Simulation summary

We ran vdW-DF-cx on TaS<sub>2</sub> (tantalum disulphide) (space group R-3m) and found that its volume is 18.9 Å³ per atom. In the lab, TaS2 (Fmm2) shows a volume of 35.06 Å³/atom (diffraction).

We ran DFT (r2SCAN) on L12 Pd<sub>3</sub>Sn (space group Pm-3m) and found that its volume is 16.1 Å³ per atom. When it is measured, the volume is 15.71 Å³/atom (diffraction).

We ran DFT (PBEsol) on Al2NP (space group R3m) and found that its volume is 14.9 Å³ per atom.

When SnSiO<sub>4</sub> (space group Cmmm) is calculated with rigid-ion Morse (force field), the volume is 10.1 Å³ per atom.